Simulation summary

ZrSi2 in Fddd, no. 70 (biaxially strained by -3% in the (001) plane) was studied in PET-OMAD-S (machine-learned potential), where its volume equals 15.5 Å3/atom. In the lab, unstrained ZrSi2 (Cmcm) shows a volume of 16.79 Å³/atom (diffraction).

Within PBE, ordered Cd0.25Hg0.75S0.25Te0.75 in Pmm2, no. 25 (+1.5% [100] uniaxial strain) is found to have a strain energy per atom of 0.860 meV per atom and a longitudinal stress in uniaxial tension (+) or compression (−) of 0.539 GPa.

ordered Sn0.5Ge0.5O2 in P-42_1m, no. 113 was studied in PBEsol, where its effective mass of electrons equals 0.19 m_e.

LiLaAg2 in P4/mmm was studied in PBEsol (remark: without LO-TO splitting), where its top zone-centre optical mode equals 233 cm-1.

Within r2SCAN, ordered Ti3In0.5Al0.5C in P4/mmm, no. 123 (sheared by +2.25% between the [001] and [100] axes) is found to have a computed band-gap energy of 0.00 eV.

SiGeO4 in F-43m was studied in PBEsol (remark: without LO-TO splitting), where its top zone-centre optical mode equals 1143 cm-1.

Within LDA, AlTaO4 in P-4m2, no. 115 is found to have a ρ_calc of 7.891 g/cm^3, a mean nearest-neighbour distance of 1.902 Å, a unit-cell parameter a of 3.366 Å, a unit-cell edge length c of 5.050 Å and a mean distance d_avg of the 4 nearest atoms from the Al site of 1.900 Å. In the lab, AlTaO4 (alumotantite, Pbcn) shows a density of 7.47 g/cm³.

Ge2SiN4 in P2_1/m, no. 11 was studied in PBEsol, where its computed band-gap energy equals 2.89 eV.

Cs2NaFeF6 in Fm-3m was studied in WC, where its magnetization M equals 0.50 Bohr magnetons per atom.

Pb2LaTaO6 in C2/m (on the lattice of Ba2LaTaO6) was studied in revPBE, where its computed band-gap energy equals 2.03 eV.

Within PBEsol, ZnLaScO4 in I4mm, no. 107 is found to have a ρ_calc of 5.953 g/cm^3, a mean nearest-neighbour distance of 1.973 Å, a unit-cell parameter a of 3.844 Å, a unit-cell edge length c of 11.83 Å and a mean distance d_avg of the 5 nearest atoms from the Zn site of 1.938 Å.

Within mBJ, Sn2SSe3 in P3m1 (-1.5% biaxial strain in the (0001) plane) (remark: doubtful) is found to have a reciprocal of the direction-averaged inverse hole effective mass of 0.616 m_e.